1. PbZnS2 in P3m1: rev-vdW-DF2 harmonic mean of the directional hole effective masses 0.578 mₑ
2. CdAsTe3 in C2/m, -2% biaxial strain in the (001) plane: PBE+D3(BJ) a 6.871 Å, cell parameter along the b axis 11.95 Å, cell parameter along the c axis 7.609 Å, volumetric mass density 6.349 g/cm3, mean distance to the closest neighbouring atom 2.645 Å, smallest first-neighbour distance of arsenic 2.545 Å
3. AlB3N2P2 in P3m1: DFT (LDA) mean atomic volume 11 Å3/atom
4. Ta5W2C7 in R-3m, uniaxial strain ε = -1% along [1-100]: PET-OMat-S (machine-learned potential) mean atomic volume 11 Å3/atom
5. gamma-TiCu in P4/nmm, -0.8% uniaxial strain along [100]: EAM (force field) mean atomic volume 15 Å3/atom [lab value: unstrained TiCu (P4/nmm): volume 14.22 Å³/atom (diffraction)]
6. zirconium titanate (ZrTiO4) in R-3m, at 3 GPa: PET-OMAD-S (machine-learned potential) mean atomic volume 10 Å3/atom
7. W3MoS8 in P-6m2: GFN1-xTB (tight binding) conduction-band effective mass 0.89 mₑ
8. lonsdaleite germanium, -1.2% biaxial strain parallel to (0001): PET-MAD-S 1.6 (machine-learned potential) lowest zone-center optical phonon frequency (negative if imaginary) 62.59 cm^-1
9. ReWS3Se, sheet: DFT-PBEsol (remark: doubtful) work function Φ 4.5 eV
10. BaSnS2 in P21/c, uniaxial strain ε = +2% along [010]: DFT-r2SCAN calculated minimum direct band gap 1.970 eV [lab value: unstrained BaSnS2 (monoclinic, P21/c): band gap 2.4 eV]
11. HZO (HfZrO4) in Cmmm: DFT-PBEsol mean atomic volume 13 Å3/atom
12. V2Ru2O7 in Fd-3m: PBE+U formation enthalpy -1.8 eV per atom
13. Ga6AlP7 in R3m: GFN1-xTB (tight binding) mean atomic volume 22 Å3/atom
14. B4NPSb2 in R3m: DFT-PBEsol mean atomic volume 13 Å3/atom
15. Al2SbCl in P-6m2: DFT (LDA) formation enthalpy -0.1 eV per atom
16. cubic PbTiO3 in Pm-3m: DFT-PBEsol (remark: doubtful) conduction-band effective mass 0.65 mₑ